Computed values

Ir2SbAsSe2 (space group P21)
functional: r²SCAN
ρ_calc: 10.77 g/cc
mean nearest-neighbour distance: 2.507 Å
cell parameter a: 6.106 Å
lattice parameter b: 6.105 Å
c lattice constant: 6.114 Å
angle β between the conventional lattice vectors a and c: 91.25 degrees

orthorhombic WCuAl (space group #74)
functional: EAM (force field)
V/N: 14.6 Å^3/atom

rhombohedral Ga4InAl2N7 (space group #160)
functional: PBEsol
softest optical mode frequency at q = 0 (negative if unstable): 74.32 cm^-1
mean electronic dielectric constant ε∞: 7.500
lattice thermal conductivity κL along c at 300 K: 6.726 W/(m K)
long-wavelength refractive index n∞ averaged over polarisation directions: 2.739

hexagonal YCu (space group #194), constrained to the YPt lattice
functional: HSE06
density of states within about 0.2 eV of the Fermi energy: 0.899 states/eV per atom
spin polarization P close to the Fermi level: 28.07 %
maximum local spin moment: 0.157 μB

trigonal sodium hexachlorostannate(IV) (Na2SnCl6) (space group #162)
functional: SG4
remark: doubtful: it includes the strain energy of another functional's geometry
formation enthalpy: -1.27 eV atom⁻¹

trigonal HfTa3Nb2C6 (space group #156)
functional: vdW-DF3-opt2
formation enthalpy: -0.75 eV atom⁻¹

tetragonal MgNbCo2 (space group #123)
functional: HSEsol
density of states within about 0.2 eV of the Fermi energy: 0.368 states/eV per atom
spin polarization P close to the Fermi level: 0.15 %
GH: 77.21 GPa
Young's modulus E in the Hill approximation: 185.4 GPa
elastic stiffness coefficient c11: 211.3 GPa
elastic stiffness coefficient c12: 66.29 GPa

monoclinic LuTaSe4 (space group #13)
functional: PBEsol
harmonic average of the effective mass of holes over crystal directions: 0.256 m_e
GH: 18.40 GPa
Young's modulus E in the Hill approximation: 50.68 GPa
ν_VRH: 0.377
longitudinal sound velocity vl (polycrystalline): 3.443 km s⁻¹

tetragonal carbon dioxide (CO2) (space group #136), at p = 6 GPa
functional: HSE06+D3
V/N: 11.1 Å^3/atom
experiment: CO2 (Pa-3) at ambient pressure: volume 14.82 Å³/atom (150 K, diffraction)

CoSr2I6 (space group C2/m)
functional: r2SCAN+rVV10
V/N: 35.7 Å^3/atom

monoclinic K3Ag2AuF6 (space group #12)
functional: PBEsol
effective mass of electrons: 1.17 m_e

monoclinic InGa2Te2 (space group #8)
functional: HSE06
calculated bandgap: 0.00 eV

IrAl2 (space group Immm)
functional: PBEsol
remark: without LO-TO splitting
maximum zone-center phonon frequency (no LO-TO splitting): 446 cm^-1

monoclinic vanadium diphosphide (VP2) (space group #12), constrained to the WP2 lattice
functional: LDA
calculated bandgap: 0.00 eV

tetragonal Ti4Fe (space group #87)
functional: MACE-MPA-0 (machine-learned potential)
elastic stiffness coefficient c44: 35.73 GPa
ν_VRH: 0.376
longitudinal sound velocity vl (polycrystalline): 5.781 km s⁻¹
transverse sound velocity vt of the polycrystalline aggregate: 2.576 km s⁻¹
θD^el: 348.7 K

AgCuAu2 (space group Pmm2)
functional: BEEF-vdW
formation enthalpy: 0.00 eV atom⁻¹

tetragonal ordered Sn0.25Si0.75 (space group #115), +1.5% uniaxial strain parallel to [100]
functional: evGW0@r2SCAN
calculated minimum direct band gap: 0.871 eV

rhombohedral Ca2LaTaO6 (space group #148), +0.8% isotropic strain within the (0001) plane
functional: r²SCAN
V/N: 14.6 Å^3/atom

Cs3LiBr4 (space group Pm-3m)
functional: HSE06@PBE
calculated bandgap: 4.56 eV

CsAgHgSe2 (space group I-4m2)
functional: MS1
remark: doubtful
harmonic average of the effective mass of holes over crystal directions: 0.474 m_e

Pt3Zn (space group Cmmm)
functional: PBEsol
resistivity ρ at 300 K: 6.4 uOhm cm

monoclinic AuSnIn2 (space group #6)
functional: r²SCAN
density of states within about 0.2 eV of the Fermi energy: 0.371 states/eV per atom
average vF: 9.319 10⁵ m/s
Drude plasma energy ħω_p averaged over directions: 6.824 eV
direction-averaged ρλ: 12.15 10⁻¹⁶ Ω m²

Pb2HfZrO6 (space group Imm2)
functional: TASK
harmonic average of the effective mass of holes over crystal directions: 1.328 m_e

cubic indium antimonate (InSbO4) (space group #216)
functional: vdW-DF2
V/N: 32.4 Å^3/atom

B5PAs3Sb (space group R3m)
functional: PBEsol
low-frequency dielectric constant: 10.4

cubic TaRu2Ti (space group #225)
functional: r²SCAN
remark: without LO-TO splitting
maximum zone-center phonon frequency (no LO-TO splitting): 223 cm^-1

triclinic CaB2SiS6 (space group #1)
functional: PBEsol
softest optical mode frequency at q = 0 (negative if unstable): 74.49 cm^-1
mean electronic dielectric constant ε∞: 6.337
long-wavelength refractive index n∞ averaged over polarisation directions: 2.517

layered antiperovskite Na4OI2
functional: HSE06
calculated bandgap: 3.68 eV

rhombohedral SrCaSeTe (space group #160)
functional: PBEsol
elastic stiffness coefficient c13: 29.58 GPa
elastic stiffness coefficient c33: 70.00 GPa
elastic stiffness coefficient c44: 35.06 GPa
ν_VRH: 0.239
longitudinal sound velocity vl (polycrystalline): 4.153 km s⁻¹
transverse sound velocity vt of the polycrystalline aggregate: 2.431 km s⁻¹

alpha-tungsten(VI) oxide (space group #130), -2% isotropic strain within the (001) plane
functional: HSE06
calculated bandgap: 2.53 eV
experiment: WO3 (P21/c): band gap 2.8 eV (n-type)

trigonal Cd2HgZn3Te6 (space group #156)
functional: PET-OMat-S (machine-learned potential)
softest optical mode frequency at q = 0 (negative if unstable): 18.32 cm^-1
mean phonon thermal conductivity κph at a temperature of 300 K: 1.867 W/(m K)
phonon thermal conductivity perpendicular to the c-axis at 300 K: 2.108 W/(m K)
lattice thermal conductivity κL along c at 300 K: 1.387 W/(m K)
orientation-averaged phonon thermal conductivity at 300 K for isotopically pure material: 1.890 W/(m K)

tetragonal Hf3ZrCN3 (space group #123)
functional: PBEsol
formation enthalpy: -1.68 eV atom⁻¹